Relaxed structures from a DFT study of Ta on Ge's site in Ge (Fd-3m)

They can include metastable forms and reference structures, such as a clean host or a free molecule. Learned potentials proposed many of the starting structures, and made any amorphous part.

A periodic cell (Ge53Ta, charge +1), relaxed in r2SCAN with forces of up to 0.13 eV/Å left:
54
Lattice="8.5147 -8.5147 0 8.5147 0 8.5147 0 -8.5147 8.5147" pbc="T T T"
Ge 4.975 -3.55 2.122
Ge 7.697 -6.292 2.213
Ge 2.24 -0.807 2.191
Ge 3.54 -4.96 3.534
Ge 9.209 -10.663 3.567
Ge 6.335 -7.814 3.586
Ge 7.807 -9.212 4.962
Ge 4.936 -6.365 4.976
Ge 10.641 -6.392 4.956
Ge 2.143 -3.55 4.968
Ge 7.802 -3.521 4.963
Ge 5 -0.707 4.957
Ge 9.204 -13.452 6.358
Ge 6.38 -10.639 6.363
Ge 12.062 -10.613 6.365
Ge 3.551 -7.816 6.371
Ge 9.225 -7.798 6.384
Ge 6.401 -4.966 6.368
Ge 4.982 -3.522 7.738
Ge 7.854 -0.665 7.725
Ge 7.806 -12.038 7.783
Ge 4.98 -9.215 7.785
Ge 10.645 -9.214 7.789
Ge 2.09 -6.395 7.751
Ge 7.808 -6.38 7.789
Ge 13.469 -6.383 7.782
Ge 10.65 -3.567 7.782
Ge 6.367 -13.457 9.175
Ge 12.079 -13.45 9.183
Ge 3.584 -10.675 9.176
Ge 9.226 -10.632 9.211
Ge 14.911 -10.623 9.192
Ge 6.392 -7.8 9.212
Ge 12.06 -7.795 9.213
Ge 9.229 -4.965 9.213
Ta 9.223 -16.313 9.368
Ge 10.647 -12.051 10.609
Ge 7.813 -9.213 10.62
Ge 13.48 -9.213 10.614
Ge 4.973 -6.368 10.601
Ge 10.644 -6.381 10.624
Ge 7.812 -3.536 10.607
Ge 14.899 -13.46 12.027
Ge 6.399 -10.633 12.04
Ge 12.07 -10.641 12.035
Ge 9.226 -7.794 12.047
Ge 12.11 -16.289 12.074
Ge 9.252 -13.443 12.079
Ge 13.483 -12.056 13.448
Ge 10.654 -9.216 13.442
Ge 7.807 -6.36 13.437
Ge 14.9 -16.274 14.864
Ge 12.07 -13.48 14.867
Ge 9.268 -10.653 14.87

A periodic cell (Ge127Ta, charge +1), relaxed in r2SCAN:
128
Lattice="11.353 -11.353 0 11.353 0 11.353 0 -11.353 11.353" pbc="T T T"
Ge 7.794 -6.374 2.14
Ge 4.984 -3.564 2.14
Ge 10.569 -9.152 2.192
Ge 2.209 -0.785 2.186
Ge 12.052 -13.506 3.579
Ge 9.194 -10.653 3.586
Ge 6.379 -7.806 3.552
Ge 3.547 -4.973 3.552
Ge 10.646 -12.059 4.983
Ge 7.785 -9.216 4.99
Ge 13.481 -9.229 4.983
Ge 4.97 -6.382 4.971
Ge 10.637 -6.369 4.983
Ge 2.138 -3.564 4.986
Ge 7.81 -3.547 4.967
Ge 4.988 -0.717 4.982
Ge 12.051 -16.321 6.393
Ge 9.219 -13.486 6.389
Ge 14.904 -13.48 6.394
Ge 6.381 -10.656 6.395
Ge 12.062 -10.643 6.404
Ge 3.548 -7.805 6.384
Ge 9.225 -7.804 6.396
Ge 6.39 -4.962 6.389
Ge 10.641 -14.897 7.808
Ge 7.808 -12.065 7.809
Ge 13.485 -12.064 7.81
Ge 4.97 -9.218 7.799
Ge 10.642 -9.222 7.811
Ge 16.318 -9.226 7.806
Ge 2.136 -6.381 7.797
Ge 7.805 -6.38 7.805
Ge 13.484 -6.392 7.805
Ge 10.641 -3.553 7.795
Ge 4.972 -3.547 7.806
Ge 7.804 -0.713 7.795
Ge 12.049 -19.136 9.208
Ge 9.217 -16.317 9.221
Ge 14.899 -16.315 9.226
Ge 6.388 -13.489 9.222
Ge 12.062 -13.48 9.229
Ge 17.74 -13.474 9.226
Ge 3.566 -10.654 9.21
Ge 9.225 -10.645 9.23
Ge 14.901 -10.642 9.23
Ge 6.39 -7.806 9.225
Ge 12.065 -7.806 9.23
Ge 9.231 -4.968 9.226
Ge 10.645 -17.724 10.641
Ge 7.807 -14.9 10.645
Ge 13.483 -14.896 10.641
Ge 4.983 -12.06 10.64
Ge 10.646 -12.061 10.642
Ge 16.321 -12.06 10.641
Ge 2.127 -9.218 10.617
Ge 7.81 -9.221 10.64
Ge 13.482 -9.226 10.643
Ge 19.143 -9.226 10.64
Ge 4.975 -6.378 10.63
Ge 10.647 -6.386 10.64
Ge 16.319 -6.389 10.643
Ge 7.802 -3.551 10.63
Ge 13.484 -3.564 10.64
Ge 10.641 -0.718 10.601
Ge 9.195 -19.131 12.042
Ge 3.583 -13.515 12.041
Ta 12.057 -22.004 12.149
Ge 14.915 -19.143 12.066
Ge 6.388 -16.324 12.057
Ge 12.064 -16.312 12.065
Ge 17.742 -16.317 12.072
Ge 9.227 -13.479 12.064
Ge 14.901 -13.477 12.063
Ge 20.567 -13.491 12.066
Ge 6.395 -10.641 12.065
Ge 12.063 -10.644 12.066
Ge 17.733 -10.643 12.069
Ge 9.229 -7.805 12.064
Ge 14.899 -7.807 12.065
Ge 12.065 -4.973 12.067
Ge 13.483 -17.731 13.476
Ge 10.645 -14.896 13.479
Ge 16.317 -14.896 13.477
Ge 7.811 -12.062 13.478
Ge 13.483 -12.061 13.478
Ge 19.153 -12.061 13.479
Ge 4.976 -9.222 13.475
Ge 10.646 -9.223 13.478
Ge 16.316 -9.222 13.481
Ge 7.811 -6.387 13.477
Ge 13.484 -6.39 13.481
Ge 10.646 -3.552 13.476
Ge 14.93 -21.983 14.931
Ge 17.743 -19.153 14.9
Ge 12.079 -19.134 14.932
Ge 9.228 -16.313 14.902
Ge 14.905 -16.318 14.901
Ge 20.575 -16.318 14.901
Ge 6.396 -13.481 14.902
Ge 12.064 -13.478 14.901
Ge 17.738 -13.485 14.902
Ge 9.228 -10.643 14.901
Ge 14.899 -10.644 14.903
Ge 12.062 -7.806 14.902
Ge 16.321 -17.739 16.313
Ge 13.482 -14.899 16.312
Ge 19.157 -14.901 16.314
Ge 10.648 -12.059 16.316
Ge 16.319 -12.062 16.313
Ge 7.809 -9.223 16.311
Ge 13.483 -9.222 16.315
Ge 10.644 -6.385 16.313
Ge 17.745 -21.985 17.743
Ge 14.908 -19.157 17.74
Ge 20.575 -19.154 17.733
Ge 12.076 -16.319 17.744
Ge 17.739 -16.321 17.735
Ge 9.23 -13.479 17.736
Ge 14.905 -13.486 17.734
Ge 12.066 -10.64 17.738
Ge 13.486 -12.062 19.146
Ge 10.644 -9.221 19.147
Ge 19.158 -17.738 19.15
Ge 16.321 -14.903 19.151
Ge 20.559 -21.981 20.559
Ge 17.736 -19.154 20.571
Ge 14.907 -16.326 20.571
Ge 12.082 -13.503 20.558

A periodic cell (Ge53Ta, charge -1, atomic moments summing to 1.3 μB), relaxed in r2SCAN with forces of up to 0.16 eV/Å left:
54
Lattice="8.5147 -8.5147 0 8.5147 0 8.5147 0 -8.5147 8.5147" pbc="T T T"
Ge 4.982 -3.522 2.108
Ge 7.784 -6.312 2.18
Ge 2.193 -0.729 2.189
Ge 9.255 -10.637 3.574
Ge 6.395 -7.772 3.566
Ge 3.572 -4.942 3.551
Ge 7.828 -9.2 4.961
Ge 4.98 -6.372 4.966
Ge 10.665 -6.36 4.96
Ge 2.14 -3.541 4.973
Ge 7.838 -3.511 4.965
Ge 4.997 -0.673 4.963
Ge 9.258 -13.454 6.39
Ge 6.411 -10.617 6.388
Ge 12.085 -10.617 6.375
Ge 3.579 -7.765 6.382
Ge 9.247 -7.779 6.39
Ge 6.411 -4.941 6.374
Ge 7.827 -12.043 7.8
Ge 4.983 -9.201 7.794
Ge 10.667 -9.203 7.8
Ge 7.823 -6.359 7.8
Ge 13.507 -6.364 7.793
Ge 2.169 -6.349 7.781
Ge 4.994 -3.519 7.779
Ge 10.665 -3.52 7.795
Ge 7.818 -0.695 7.77
Ge 6.397 -13.452 9.232
Ge 12.103 -13.44 9.186
Ge 3.569 -10.621 9.231
Ge 9.247 -10.623 9.232
Ge 14.918 -10.627 9.189
Ge 6.401 -7.782 9.228
Ge 12.088 -7.779 9.229
Ge 9.247 -4.937 9.228
Ta 9.245 -16.296 9.289
Ge 10.677 -12.047 10.63
Ge 7.827 -9.198 10.642
Ge 13.518 -9.203 10.628
Ge 4.981 -6.352 10.631
Ge 10.661 -6.364 10.643
Ge 7.824 -3.511 10.633
Ge 12.1 -16.296 12.08
Ge 14.926 -13.454 12.055
Ge 9.244 -13.44 12.079
Ge 6.404 -10.622 12.062
Ge 12.089 -10.615 12.052
Ge 9.245 -7.782 12.078
Ge 13.505 -12.036 13.47
Ge 10.676 -9.205 13.482
Ge 7.821 -6.354 13.482
Ge 14.914 -16.31 14.894
Ge 12.085 -13.456 14.9
Ge 9.237 -10.626 14.895

A periodic cell (Ge53Ta, charge -2, atomic moments summing to 0.6 μB), relaxed in r2SCAN:
54
Lattice="8.5147 -8.5147 0 8.5147 0 8.5147 0 -8.5147 8.5147" pbc="T T T"
Ge 7.865 -6.179 2.118
Ge 5.031 -3.451 2.089
Ge 2.3 -0.624 2.12
Ge 9.274 -10.554 3.428
Ge 6.451 -7.721 3.426
Ge 3.593 -4.891 3.494
Ge 7.867 -9.133 4.863
Ge 5.084 -6.303 4.862
Ge 2.179 -3.407 4.865
Ge 10.668 -6.328 4.96
Ge 7.77 -3.458 5.122
Ge 5.02 -0.722 5.121
Ge 9.217 -13.33 6.176
Ge 3.67 -7.779 6.169
Ge 6.442 -10.554 6.3
Ge 9.246 -7.753 6.379
Ge 12.112 -10.718 6.487
Ge 6.288 -4.887 6.48
Ge 2.07 -6.416 7.312
Ge 7.848 -11.979 7.724
Ge 5.016 -9.147 7.724
Ge 10.671 -9.197 7.771
Ge 7.801 -6.328 7.772
Ge 13.516 -6.33 7.784
Ge 10.66 -3.477 7.785
Ge 7.916 -0.556 7.978
Ge 4.648 -3.841 8.07
Ge 14.82 -10.688 9.019
Ta 9.516 -16 9.241
Ge 6.424 -13.379 9.175
Ge 3.618 -10.574 9.173
Ge 9.244 -10.597 9.22
Ge 6.403 -7.757 9.222
Ge 12.09 -7.766 9.208
Ge 9.227 -4.905 9.21
Ge 11.343 -14.177 9.737
Ge 7.805 -9.197 10.636
Ge 13.549 -9.214 10.555
Ge 10.664 -6.33 10.609
Ge 7.774 -3.448 10.558
Ge 10.584 -12.055 10.671
Ge 4.944 -6.424 10.68
Ge 14.897 -13.428 11.986
Ge 12.087 -10.612 11.982
Ge 9.239 -7.756 12.041
Ge 6.41 -10.591 12.135
Ge 12.163 -16.363 12.219
Ge 9.156 -13.343 12.215
Ge 13.505 -12.005 13.429
Ge 10.653 -9.231 13.419
Ge 7.763 -6.344 13.424
Ge 12.093 -13.413 14.89
Ge 14.986 -16.298 14.971
Ge 9.215 -10.515 14.973

A periodic cell (Ge53Ta, charge -3), relaxed in r2SCAN with forces of up to 0.24 eV/Å left:
54
Lattice="8.5147 -8.5147 0 8.5147 0 8.5147 0 -8.5147 8.5147" pbc="T T T"
Ge 7.942 -6.547 2.023
Ge 4.968 -3.544 1.993
Ge 2.061 -0.628 2.231
Ge 6.444 -7.749 3.536
Ge 3.579 -4.923 3.524
Ge 9.229 -10.624 3.605
Ge 4.973 -6.391 4.907
Ge 7.82 -3.562 4.905
Ge 2.124 -3.55 4.949
Ge 7.774 -9.225 4.992
Ge 10.645 -6.35 4.997
Ge 4.978 -0.699 4.953
Ge 3.579 -7.755 6.349
Ge 9.252 -13.458 6.38
Ge 6.378 -10.647 6.429
Ge 12.072 -10.646 6.393
Ge 9.226 -7.807 6.404
Ge 6.38 -4.963 6.354
Ge 2.178 -6.336 7.746
Ge 7.793 -12.097 7.816
Ge 4.928 -9.219 7.8
Ge 10.649 -9.23 7.824
Ge 7.797 -6.377 7.803
Ge 13.504 -6.369 7.811
Ge 4.983 -3.557 7.811
Ge 10.631 -3.5 7.803
Ge 7.759 -0.732 7.76
Ta 9.317 -16.393 9.086
Ge 12.062 -13.465 9.204
Ge 9.217 -10.666 9.242
Ge 14.89 -10.634 9.207
Ge 6.365 -7.805 9.231
Ge 12.082 -7.799 9.24
Ge 9.224 -4.944 9.232
Ge 6.452 -13.556 9.292
Ge 3.476 -10.572 9.291
Ge 7.791 -9.231 10.647
Ge 4.939 -6.386 10.649
Ge 10.648 -6.373 10.647
Ge 7.809 -3.515 10.648
Ge 10.628 -12.094 10.661
Ge 13.511 -9.21 10.661
Ge 9.169 -13.555 12.04
Ge 6.346 -10.677 12.041
Ge 12.052 -16.315 12.128
Ge 14.901 -13.476 12.066
Ge 12.056 -10.639 12.056
Ge 9.225 -7.807 12.072
Ge 13.477 -12.055 13.488
Ge 10.648 -9.233 13.49
Ge 7.803 -6.379 13.488
Ge 14.88 -16.334 14.9
Ge 12.061 -13.462 14.943
Ge 9.163 -10.671 14.868

A periodic cell (Ge127Ta, charge +1), relaxed in r2SCAN:
128
Lattice="11.353 -11.353 0 11.353 0 11.353 0 -11.353 11.353" pbc="T T T"
Ge 7.791 -6.372 2.144
Ge 4.986 -3.566 2.144
Ge 10.593 -9.177 2.176
Ge 2.186 -0.763 2.178
Ge 12.056 -13.509 3.578
Ge 9.196 -10.65 3.58
Ge 6.378 -7.806 3.551
Ge 3.547 -4.975 3.55
Ge 10.645 -12.062 4.977
Ge 7.787 -9.214 4.989
Ge 13.48 -9.226 4.973
Ge 4.97 -6.383 4.975
Ge 10.633 -6.37 4.987
Ge 2.141 -3.566 4.988
Ge 7.811 -3.545 4.971
Ge 4.987 -0.723 4.987
Ge 12.052 -16.324 6.393
Ge 9.222 -13.484 6.388
Ge 14.901 -13.48 6.397
Ge 6.379 -10.653 6.395
Ge 12.063 -10.643 6.392
Ge 3.546 -7.806 6.383
Ge 9.224 -7.805 6.397
Ge 6.39 -4.962 6.386
Ge 10.643 -14.899 7.811
Ge 7.808 -12.064 7.81
Ge 13.482 -12.062 7.813
Ge 4.974 -9.211 7.804
Ge 10.645 -9.226 7.811
Ge 16.318 -9.225 7.807
Ge 2.142 -6.376 7.801
Ge 7.806 -6.381 7.806
Ge 13.485 -6.391 7.806
Ge 10.636 -3.556 7.799
Ge 4.974 -3.547 7.807
Ge 7.801 -0.721 7.796
Ge 12.043 -19.132 9.199
Ge 9.219 -16.318 9.221
Ge 14.903 -16.31 9.227
Ge 6.388 -13.487 9.221
Ge 12.061 -13.48 9.228
Ge 17.736 -13.477 9.228
Ge 3.57 -10.663 9.203
Ge 9.226 -10.644 9.227
Ge 14.9 -10.64 9.227
Ge 6.395 -7.803 9.227
Ge 12.065 -7.807 9.226
Ge 9.228 -4.971 9.228
Ge 10.639 -17.73 10.647
Ge 7.808 -14.9 10.646
Ge 13.481 -14.898 10.646
Ge 4.977 -12.068 10.648
Ge 10.648 -12.059 10.646
Ge 16.321 -12.057 10.645
Ge 2.168 -9.181 10.594
Ge 7.81 -9.225 10.646
Ge 13.481 -9.226 10.647
Ge 19.152 -9.219 10.648
Ge 4.976 -6.378 10.635
Ge 10.65 -6.387 10.644
Ge 16.319 -6.39 10.643
Ge 7.8 -3.554 10.636
Ge 13.487 -3.556 10.646
Ge 10.602 -0.748 10.592
Ta 12.068 -22.001 12.072
Ge 9.199 -19.131 12.06
Ge 14.923 -19.135 12.083
Ge 6.387 -16.323 12.054
Ge 12.058 -16.312 12.063
Ge 17.74 -16.319 12.071
Ge 3.579 -13.513 12.059
Ge 9.227 -13.479 12.059
Ge 14.9 -13.477 12.059
Ge 20.557 -13.5 12.085
Ge 6.393 -10.646 12.064
Ge 12.064 -10.642 12.066
Ge 17.733 -10.635 12.064
Ge 9.23 -7.804 12.059
Ge 14.9 -7.807 12.061
Ge 12.07 -4.973 12.064
Ge 13.477 -17.727 13.484
Ge 10.645 -14.893 13.483
Ge 16.318 -14.897 13.477
Ge 7.815 -12.062 13.482
Ge 13.485 -12.061 13.48
Ge 19.145 -12.055 13.485
Ge 4.979 -9.228 13.485
Ge 10.647 -9.222 13.48
Ge 16.314 -9.223 13.485
Ge 7.812 -6.388 13.477
Ge 13.485 -6.393 13.484
Ge 10.651 -3.558 13.483
Ge 14.932 -21.99 14.932
Ge 17.744 -19.152 14.899
Ge 12.069 -19.13 14.928
Ge 9.229 -16.312 14.901
Ge 14.906 -16.317 14.9
Ge 20.574 -16.319 14.9
Ge 6.397 -13.48 14.9
Ge 12.067 -13.478 14.898
Ge 17.736 -13.485 14.901
Ge 9.229 -10.639 14.898
Ge 14.898 -10.643 14.9
Ge 12.061 -7.805 14.9
Ge 16.321 -17.74 16.317
Ge 13.483 -14.9 16.316
Ge 19.159 -14.9 16.319
Ge 10.65 -12.057 16.314
Ge 16.32 -12.061 16.317
Ge 7.807 -9.225 16.315
Ge 13.482 -9.223 16.317
Ge 10.644 -6.385 16.315
Ge 17.745 -21.987 17.744
Ge 14.904 -19.158 17.737
Ge 20.57 -19.15 17.73
Ge 12.074 -16.316 17.743
Ge 17.74 -16.321 17.733
Ge 9.235 -13.476 17.732
Ge 14.909 -13.488 17.732
Ge 12.065 -10.64 17.735
Ge 13.485 -12.067 19.144
Ge 10.64 -9.219 19.143
Ge 19.156 -17.738 19.156
Ge 16.323 -14.905 19.156
Ge 20.553 -21.977 20.552
Ge 17.737 -19.156 20.573
Ge 14.904 -16.323 20.573
Ge 12.08 -13.504 20.555

A periodic cell (Ge127Ta, atomic moments summing to 0.6 μB), relaxed in r2SCAN:
128
Lattice="11.353 -11.353 0 11.353 0 11.353 0 -11.353 11.353" pbc="T T T"
Ge 7.798 -6.374 2.133
Ge 4.973 -3.559 2.136
Ge 10.613 -9.171 2.176
Ge 2.16 -0.761 2.178
Ge 12.08 -13.516 3.588
Ge 9.219 -10.64 3.573
Ge 6.394 -7.807 3.553
Ge 3.547 -4.971 3.554
Ge 10.651 -12.07 4.975
Ge 7.8 -9.226 4.989
Ge 13.476 -9.218 4.974
Ge 4.973 -6.39 4.969
Ge 10.639 -6.361 4.998
Ge 2.134 -3.575 5
Ge 7.802 -3.548 4.968
Ge 4.975 -0.709 4.989
Ge 12.055 -16.331 6.395
Ge 9.225 -13.482 6.39
Ge 14.9 -13.483 6.397
Ge 6.384 -10.65 6.395
Ge 12.063 -10.643 6.39
Ge 3.546 -7.808 6.379
Ge 9.224 -7.803 6.397
Ge 6.385 -4.967 6.389
Ge 10.642 -14.904 7.81
Ge 7.807 -12.066 7.814
Ge 13.48 -12.062 7.813
Ge 4.969 -9.222 7.8
Ge 10.646 -9.225 7.813
Ge 16.32 -9.219 7.812
Ge 2.134 -6.38 7.796
Ge 7.802 -6.386 7.812
Ge 13.485 -6.382 7.81
Ge 10.638 -3.556 7.796
Ge 4.97 -3.548 7.813
Ge 7.802 -0.713 7.799
Ge 12.062 -19.136 9.2
Ge 9.219 -16.321 9.223
Ge 14.898 -16.319 9.226
Ge 6.379 -13.481 9.226
Ge 12.061 -13.484 9.23
Ge 17.743 -13.481 9.23
Ge 3.557 -10.652 9.203
Ge 9.223 -10.642 9.231
Ge 14.903 -10.643 9.229
Ge 6.382 -7.806 9.229
Ge 12.067 -7.804 9.228
Ge 9.228 -4.971 9.227
Ge 10.642 -17.737 10.641
Ge 7.801 -14.901 10.643
Ge 4.96 -12.064 10.648
Ge 10.643 -12.064 10.649
Ge 16.328 -12.058 10.649
Ge 2.155 -9.19 10.594
Ge 7.798 -9.229 10.649
Ge 13.486 -9.225 10.65
Ge 19.163 -9.221 10.646
Ge 4.967 -6.381 10.645
Ge 16.323 -6.383 10.643
Ge 7.809 -3.555 10.646
Ge 13.48 -3.549 10.643
Ge 10.614 -0.744 10.588
Ge 13.479 -14.906 10.65
Ge 10.649 -6.387 10.65
Ta 12.062 -22 12.067
Ge 9.212 -19.138 12.067
Ge 14.9 -19.142 12.072
Ge 6.385 -16.318 12.064
Ge 12.055 -16.322 12.067
Ge 17.74 -16.321 12.066
Ge 3.559 -13.5 12.067
Ge 9.219 -13.482 12.062
Ge 14.906 -13.482 12.059
Ge 20.579 -13.496 12.072
Ge 6.377 -10.647 12.068
Ge 12.064 -10.644 12.066
Ge 17.746 -10.637 12.067
Ge 9.22 -7.806 12.06
Ge 14.906 -7.802 12.063
Ge 12.068 -4.968 12.069
Ge 13.472 -17.734 13.494
Ge 10.641 -14.896 13.483
Ge 16.326 -14.897 13.48
Ge 7.799 -12.067 13.483
Ge 13.489 -12.064 13.48
Ge 19.171 -12.055 13.482
Ge 4.954 -9.231 13.485
Ge 10.64 -9.226 13.48
Ge 16.326 -9.22 13.484
Ge 7.802 -6.392 13.482
Ge 13.486 -6.391 13.486
Ge 10.656 -3.552 13.495
Ge 14.907 -22.001 14.928
Ge 17.729 -19.162 14.895
Ge 12.048 -19.124 14.938
Ge 9.226 -16.316 14.904
Ge 14.905 -16.316 14.894
Ge 20.574 -16.321 14.895
Ge 6.379 -13.48 14.906
Ge 12.065 -13.479 14.898
Ge 17.75 -13.478 14.894
Ge 9.217 -10.643 14.896
Ge 14.907 -10.643 14.897
Ge 12.06 -7.807 14.899
Ge 16.318 -17.739 16.317
Ge 13.484 -14.901 16.315
Ge 19.163 -14.899 16.318
Ge 10.642 -12.061 16.312
Ge 16.328 -12.063 16.315
Ge 7.799 -9.224 16.315
Ge 13.482 -9.229 16.314
Ge 10.641 -6.386 16.315
Ge 17.741 -21.99 17.747
Ge 14.901 -19.155 17.741
Ge 20.572 -19.158 17.73
Ge 12.069 -16.309 17.747
Ge 17.739 -16.318 17.731
Ge 9.224 -13.48 17.732
Ge 14.906 -13.482 17.729
Ge 12.06 -10.645 17.733
Ge 13.482 -12.07 19.145
Ge 10.644 -9.218 19.147
Ge 19.157 -17.738 19.152
Ge 16.322 -14.9 19.153
Ge 20.564 -21.988 20.555
Ge 17.744 -19.155 20.578
Ge 14.905 -16.314 20.578
Ge 12.062 -13.503 20.55

A periodic cell (Ge53Ta, charge +1), relaxed in r2SCAN with forces of up to 0.14 eV/Å left:
54
Lattice="8.5147 -8.5147 0 8.5147 0 8.5147 0 -8.5147 8.5147" pbc="T T T"
Ge 7.853 -6.476 1.973
Ge 2.033 -0.66 1.971
Ge 4.918 -3.595 2.083
Ge 9.255 -10.64 3.525
Ge 6.382 -7.76 3.529
Ge 3.505 -5.004 3.513
Ge 7.796 -9.226 4.9
Ge 4.87 -6.418 4.965
Ge 10.66 -6.367 4.966
Ge 2.09 -3.636 4.96
Ge 7.714 -3.492 4.989
Ge 5.024 -0.797 4.992
Ge 12.014 -10.686 6.344
Ge 6.39 -10.633 6.343
Ge 9.203 -7.82 6.337
Ge 6.337 -5.008 6.346
Ge 9.176 -13.617 6.395
Ge 3.403 -7.848 6.394
Ge 7.782 -12.102 7.726
Ge 4.918 -9.244 7.726
Ge 13.484 -6.403 7.714
Ge 10.624 -3.543 7.713
Ge 10.637 -9.228 7.756
Ge 7.794 -6.388 7.757
Ge 5.05 -3.457 7.763
Ge 8.056 -0.45 7.784
Ge 1.6 -6.906 7.893
Ge 11.991 -13.544 8.943
Ge 9.195 -10.672 9.145
Ge 15.049 -10.487 9.115
Ge 6.347 -7.829 9.145
Ge 6.378 -13.509 9.168
Ge 3.516 -10.651 9.17
Ge 12.07 -7.802 9.158
Ge 9.221 -4.954 9.155
Ta 10.489 -15.053 10.483
Ge 7.837 -3.487 10.549
Ge 10.671 -12.037 10.571
Ge 7.794 -9.229 10.561
Ge 13.537 -9.186 10.554
Ge 4.988 -6.356 10.577
Ge 10.626 -6.396 10.555
Ge 9.167 -13.398 12.046
Ge 14.92 -13.423 11.964
Ge 6.364 -10.663 11.952
Ge 12.116 -10.622 11.963
Ge 9.21 -7.814 11.982
Ge 12.136 -16.38 12.051
Ge 13.509 -12.031 13.393
Ge 10.64 -9.259 13.357
Ge 7.769 -6.384 13.357
Ge 14.937 -16.317 14.835
Ge 12.108 -13.435 14.838
Ge 9.223 -10.605 14.837

A periodic cell (Ge53Ta, charge +1), relaxed in r2SCAN with forces of up to 0.11 eV/Å left:
54
Lattice="8.5147 -8.5147 0 8.5147 0 8.5147 0 -8.5147 8.5147" pbc="T T T"
Ge 1.87 -0.42 1.815
Ge 4.952 -3.507 2.057
Ge 7.804 -6.365 2.413
Ge 9.241 -10.527 3.433
Ge 3.553 -4.923 3.497
Ge 6.316 -7.83 3.639
Ge 2.14 -3.48 4.884
Ge 4.939 -0.685 4.892
Ge 7.823 -9.227 4.964
Ge 10.673 -6.382 4.964
Ge 4.936 -6.323 4.96
Ge 7.763 -3.5 4.954
Ge 12.068 -10.612 6.349
Ge 3.609 -7.822 6.342
Ge 9.259 -13.462 6.367
Ge 6.407 -10.643 6.38
Ge 9.234 -7.79 6.378
Ge 6.397 -4.956 6.386
Ge 7.858 -12.036 7.774
Ge 4.995 -9.221 7.786
Ge 10.658 -9.21 7.782
Ge 2.304 -6.41 7.832
Ge 7.819 -6.376 7.792
Ge 13.489 -6.403 7.78
Ge 10.668 -3.554 7.784
Ge 4.962 -3.523 7.754
Ge 7.852 -0.885 7.831
Ta 8.665 -15.757 8.771
Ge 6.469 -13.527 9.158
Ge 12.143 -13.439 9.231
Ge 14.875 -10.707 9.238
Ge 9.253 -10.624 9.223
Ge 3.466 -10.537 9.181
Ge 6.399 -7.791 9.213
Ge 12.074 -7.804 9.222
Ge 9.235 -4.954 9.214
Ge 10.669 -12.052 10.624
Ge 7.821 -9.207 10.621
Ge 13.495 -9.223 10.629
Ge 4.993 -6.378 10.639
Ge 10.654 -6.376 10.619
Ge 7.825 -3.546 10.643
Ge 11.983 -16.305 11.951
Ge 6.37 -10.62 12.011
Ge 14.925 -13.479 12.06
Ge 9.281 -13.39 12.146
Ge 12.089 -10.645 12.065
Ge 9.247 -7.799 12.051
Ge 13.509 -12.064 13.472
Ge 10.662 -9.215 13.462
Ge 7.834 -6.382 13.471
Ge 9.272 -10.689 14.844
Ge 14.926 -16.317 14.898
Ge 12.092 -13.479 14.893

A periodic cell (Ge53Ta, charge -1, atomic moments summing to 1.3 μB), relaxed in r2SCAN with forces of up to 0.27 eV/Å left:
54
Lattice="8.5147 -8.5147 0 8.5147 0 8.5147 0 -8.5147 8.5147" pbc="T T T"
Ge 4.943 -3.554 2.104
Ge 7.738 -6.386 2.162
Ge 2.172 -0.733 2.2
Ge 9.232 -10.654 3.578
Ge 6.363 -7.819 3.585
Ge 3.546 -4.973 3.566
Ge 7.832 -3.571 4.945
Ge 7.808 -9.231 4.985
Ge 4.947 -6.416 4.981
Ge 10.652 -6.404 4.958
Ge 2.106 -3.572 4.981
Ge 5.004 -0.717 4.98
Ge 9.24 -13.487 6.412
Ge 6.393 -10.651 6.41
Ge 12.068 -10.656 6.378
Ge 3.546 -7.797 6.41
Ge 9.235 -7.808 6.402
Ge 6.392 -4.977 6.376
Ge 7.806 -12.083 7.818
Ge 4.966 -9.227 7.81
Ge 10.65 -9.243 7.806
Ge 2.145 -6.376 7.82
Ge 7.805 -6.388 7.807
Ge 13.488 -6.409 7.796
Ge 4.979 -3.554 7.789
Ge 10.648 -3.557 7.793
Ge 7.833 -0.762 7.767
Ge 6.363 -13.49 9.235
Ge 12.092 -13.471 9.205
Ge 9.229 -10.658 9.242
Ge 14.904 -10.655 9.194
Ge 3.533 -10.641 9.234
Ge 6.388 -7.808 9.242
Ge 12.064 -7.814 9.235
Ge 9.231 -4.968 9.232
Ta 9.231 -16.355 9.288
Ge 10.646 -12.094 10.642
Ge 13.49 -9.243 10.632
Ge 4.969 -6.383 10.65
Ge 7.81 -3.541 10.639
Ge 7.809 -9.231 10.651
Ge 10.642 -6.394 10.651
Ge 12.102 -16.344 12.099
Ge 9.212 -13.52 12.06
Ge 14.918 -13.484 12.072
Ge 6.387 -10.673 12.058
Ge 12.06 -10.655 12.065
Ge 9.225 -7.812 12.088
Ge 13.492 -12.064 13.483
Ge 10.651 -9.237 13.496
Ge 7.804 -6.392 13.504
Ge 14.919 -16.362 14.924
Ge 12.068 -13.496 14.901
Ge 9.216 -10.687 14.881
